Computed values

## PbFCl-type BaFI
HSE06@PBE results
calculated widest DOS gap near the Fermi level EF: 4.993 eV
calculated ε(lowest unoccupied) − ε(highest occupied): 4.993 eV

## trigonal Ba₃HfSn₂O₉ (space group P-3m1)
r2SCAN+D3(BJ) results
calculated widest DOS gap near the Fermi level EF: 3.473 eV
calculated ε(lowest unoccupied) − ε(highest occupied): 3.473 eV

## triclinic In₂Al₄AsSb₅ (space group P1), neutral vacant Al site (site 1 of 4), 24-atom cell
PBEsol+D3(BJ) results
calculated widest DOS gap near the Fermi level EF: 0.665 eV
calculated ε(lowest unoccupied) − ε(highest occupied): 0.000 eV

## cubic Ag₄TeO₄S (space group P2₁3), Si at the S position, 1 in 4
HISS results
calculated widest DOS gap near the Fermi level EF: 1.440 eV
calculated ε(lowest unoccupied) − ε(highest occupied): 0.055 eV

## monoclinic GaAl₇P₃As₅ (space group Pm)
DFT (r2SCAN) results
calculated widest DOS gap near the Fermi level EF: 1.744 eV
calculated ε(lowest unoccupied) − ε(highest occupied): 1.744 eV

## orthorhombic CdZn₅O₆ (space group C222)
hybrid DFT (HSE06) results
calculated widest DOS gap near the Fermi level EF: 2.039 eV
calculated ε(lowest unoccupied) − ε(highest occupied): 2.039 eV

## Zn3V2O8 (space group Cmce), Ge substituting for V, 1 in 4
hybrid DFT (HSE06) results
calculated widest DOS gap near the Fermi level EF: 3.787 eV
calculated ε(lowest unoccupied) − ε(highest occupied): 0.000 eV
net magnetic moment of the simulation cell (spin only): 1 Bohr magnetons
largest local magnetic moment (spin contribution): 0.152 Bohr magnetons
experiment: undoped Zn3V2O8 (Cmce): band gap 2.96 eV (powder, UV-vis absorption edge with integrating sphere)

## Pt₄S₃Se₅, N at the Se position (site 4 of 5) in a sheet, 10% N
DFT (PBEsol) results
calculated widest DOS gap near the Fermi level EF: 0.743 eV
calculated ε(lowest unoccupied) − ε(highest occupied): 0.000 eV

## orthorhombic lithium permanganate (space group Cmcm)
mTASK results
calculated widest DOS gap near the Fermi level EF: 2.115 eV
calculated ε(lowest unoccupied) − ε(highest occupied): 2.115 eV

## Ti4Pt3NiGe4 (space group Amm2), As substituting for Ge (next to 4 Pt), 1 in 8
hybrid DFT (HSE06) results
calculated widest DOS gap near the Fermi level EF: 0.914 eV
calculated ε(lowest unoccupied) − ε(highest occupied): 0.000 eV

## rhombohedral Cs₃Ag₃P₂ (space group R-3m)
r2SCAN+SOC results
calculated widest DOS gap near the Fermi level EF: 1.768 eV
calculated ε(lowest unoccupied) − ε(highest occupied): 1.768 eV

## Cd4ZnSeTe4 (space group Cm), neutral Te vacancy (site 1 of 4), 30-atom cell
M06-2X results
calculated widest DOS gap near the Fermi level EF: 3.686 eV
calculated ε(lowest unoccupied) − ε(highest occupied): 3.686 eV

## monoclinic silicon(IV) oxide (space group C2/c), Br at the O position (site 1 of 3), 8.33% Br
DFT (r2SCAN) results
calculated widest DOS gap near the Fermi level EF: 2.628 eV
calculated ε(lowest unoccupied) − ε(highest occupied): 1.873 eV
experiment: undoped SiO2 (amorphous, fused silica): band gap 9.0 eV (298 K)

## monoclinic SrHfP₂O₈ (space group C2/m), neutral interstitial O, 36-atom cell
DD-RSH-CAM+SOC results
calculated widest DOS gap near the Fermi level EF: 8.741 eV
calculated ε(lowest unoccupied) − ε(highest occupied): 8.741 eV

## monoclinic Gd₂SCl₄ (space group C2/c)
DFT (r2SCAN) results
calculated widest DOS gap near the Fermi level EF: 3.005 eV
calculated ε(lowest unoccupied) − ε(highest occupied): 3.005 eV

## orthorhombic Al₂SiO₅ (space group Pnnm), As at the Si position, 1 in 4
hybrid DFT (HSE06) results
calculated widest DOS gap near the Fermi level EF: 2.316 eV
calculated ε(lowest unoccupied) − ε(highest occupied): 1.930 eV
net magnetic moment of the simulation cell (spin only): 1 Bohr magnetons
largest local magnetic moment (spin contribution): 0.186 Bohr magnetons
experiment: undoped Al2SiO5 (andalusite, Pnnm): band gap 9.2 eV (300 K, normal-incidence specular reflectance)